Calculated properties

- Cr$_{5}$Ge$_{3}$ in I4/mcm, tetragonal: PBE+D3 formation energy -0.04 eV per atom
- LaAu in Pnma, orthorhombic: DFT (r2SCAN) volume 27.6 Å³ per atom
- spinel Er$_{2}$CdS$_{4}$, using the r²SCAN-relaxed structure: r2SCAN with independent particles and HSE06's gap, where absorption reaches 1 per μm (remark: 4f levels left out) computed optical gap 2.40 eV; vs measured: optical gap = 1.8 eV (spinel, approximate, optical absorption)
- NaYbP$_{2}$S$_{6}$ in P$\bar{1}$, triclinic: DFT (PBEsol) volume 21.8 Å³ per atom
- Sc$_{2}$Co in I4/mcm, tetragonal: RPBE magnetic moment 0.00 μB per atom
- orthorhombic Al$_{2}$W$_{3}$O$_{12}$: DFT (r2SCAN) elastic constant C33 132 GPa, elastic constant C44 52.5 GPa, elastic constant C66 31.7 GPa
- alpha-Sn in Fd-3m: BLYP elastic constant C33 45.8 GPa, elastic constant C44 22.9 GPa, elastic constant C66 22.9 GPa; vs measured: C44 = 36.2 GPa (gray tin)
- B2 YIr in Pm-3m: hybrid DFT (HSE06) volume 19.8 Å³ per atom; vs measured: volume = 19.65 Å³/atom (diffraction)
- Gd$_{3}$Ga$_{5}$O$_{12}$ in Ia$\bar{3}$d, cubic, using the r²SCAN-relaxed structure: hybrid DFT (HSE06) computed least direct gap 5.17 eV; vs measured: band gap = 5.66 eV (single crystal, spectroscopic ellipsometry and transmittance)
- brucite Mg(OH)2 in P-3m1: SCAN isotropic shear modulus 46.5 GPa, isotropic Young's modulus 110 GPa, isotropic Poisson's ratio 0.183, elastic constant C11 179 GPa, elastic constant C12 48.8 GPa, elastic constant C13 14.7 GPa; vs measured: shear modulus = 33.4 GPa (Brillouin elastic constants), C11 = 156.7 GPa (brucite, trigonal, single crystal, 300 K, Brillouin scattering), C12 = 44.4 GPa (brucite (CdI2-type, trigonal), single crystal, 300 K, Brillouin spectroscopy), C13 = 12 GPa (brucite, trigonal, single crystal, 300 K, Brillouin scattering)
- ThSi2-type BaGe2 in I41/amd: r2SCAN+rVV10 volume 27.7 Å³ per atom; vs measured: volume = 27.93 Å³/atom (diffraction)
- BaFe2Se3 in Pnma: AM05 lattice constant a 11.559 Å, lattice constant b 5.306 Å, lattice constant c 8.926 Å; vs measured: a = 11.883, b = 5.414, c = 9.141 Å (5 K, diffraction, on the paper's own axes)
- PbB$_{4}$O$_{7}$ in Pmn2$_{1}$, orthorhombic: B3LYP lattice constant a 10.962 Å, lattice constant b 4.493 Å, lattice constant c 4.284 Å; vs measured: a = 10.86, b = 4.463, c = 4.251 Å (293 K, diffraction, on the paper's own axes)
- C15 LaRu2 in Fd-3m: r2SCANh formation energy -0.14 eV per atom
- CrC6O6 in Pnma: DFT (PBE) formation energy -0.77 eV per atom
- perovskite KNiF3 in Pm-3m: AM05 volume 12.8 Å³ per atom
- NbN in Fm$\bar{3}$m, cubic: r2SCAN+D3 volume 10.6 Å³ per atom; vs measured: volume = 10.52 Å³/atom (diffraction)
- Fe3Al2Si4 in Cmcm: PBE+D3 volume 12.1 Å³ per atom; vs measured: volume = 12.81 Å³/atom (293 K, diffraction)
- zinc-blende InSb in F$\bar{4}$3m, cubic: DFT (r2SCAN) lattice constant a 6.555 Å; vs measured: a = 6.5 Å (single crystal)
- Pd$_{2}$Si in P$\bar{6}$2m, hexagonal: hybrid DFT (HSE06) formation energy -0.83 eV per atom; vs measured: formation enthalpy = -240 kJ/mol, or -0.828 eV/atom (298 K)
- zircon-type LuPO$_{4}$ in I4$_{1}$/amd, tetragonal: DFT (r2SCAN) bulk modulus 162 GPa; vs measured: bulk modulus = 169.3 GPa (Hill average of elastic constants measured by Brillouin scattering)
- V$_{2}$CAs MAX phase: HSEsol magnetic moment 0.00 μB per atom
- Cr$_{2}$GaC in P6$_{3}$/mmc, hexagonal: rev-vdW-DF2 formation energy -0.17 eV per atom
- GaNb4S8 in F-43m: DFT (PBEsol) magnetic moment 0.00 μB per atom